DFT results

* TlHg3O2F3 (P63mc): r2SCAN meta-GGA electronic permittivity by r2SCAN 5.36
* wolframite-type InVO4 (P2/c): r2SCAN meta-GGA electronic permittivity by r2SCAN 6.15
* cubic Y2O3: r2SCAN meta-GGA electronic permittivity by r2SCAN 3.75; vs experimental value: electronic permittivity = 3.64
* TiO2 (P42/nnm): r2SCAN meta-GGA electronic permittivity by r2SCAN 3.64; vs experimental value: TiO2 (P42/mnm): electronic permittivity = 6.34 (average over crystal directions)
* sinhalite (MgAlBO4): r2SCAN meta-GGA electronic permittivity by r2SCAN 2.82
* Rb3SeS2 (Pbam): r2SCAN meta-GGA electronic permittivity by r2SCAN 3.85
* LiSrCuGeSe4 (I-4): r2SCAN meta-GGA electronic permittivity by r2SCAN 6.83
* Cs8AuTl3In8 (R-3c): r2SCAN meta-GGA electronic permittivity by r2SCAN 9.55
* K3SrV3O3H9F23 (P3): r2SCAN meta-GGA electronic permittivity by r2SCAN 1.87
* MgGeO3 (C2/m): r2SCAN meta-GGA electronic permittivity by r2SCAN 3.19
* Tl2Ca2O5 (Cmc21): r2SCAN meta-GGA electronic permittivity by r2SCAN 5.00
* Mg3Sc2Si3O12 (Ia-3d): r2SCAN meta-GGA electronic permittivity by r2SCAN 3.26